With Hartree-Fock, we obtain for Ca2SrCl6 [No. 189] an average volume per atom of 27 Å³/atom.
With EAM (force field), we obtain for Mo3Ag [Immm] (remark: doubtful: it relaxed to a cell whose proportions differ from the given one's by over 8%) a VRH shear modulus G of 92.52 GPa, an isotropic Young's modulus in the Voigt–Reuss–Hill (VRH) scheme of 240.4 GPa, a Poisson's ratio (Hill) of 0.299, a v_L (polycrystal) of 5.660 km/s, an isotropic aggregate V_S of 3.031 km/s and a Debye temperature from elastic wave velocities of 397.4 K.
In experiments on unstrained InTaO4 (P2/c), the volume is 11.98 Å³/atom (diffraction). Calculations on InTaO4 [C2/m] (-0.75% uniaxial strain along [010]) with DFT (r2SCAN) yield an average volume per atom of 14 Å³/atom.
With DFT (r2SCAN), we obtain for CsNaPdH2 [No. 107] a softest optical mode frequency at q = 0 (negative if unstable) of -25.59 cm^-1.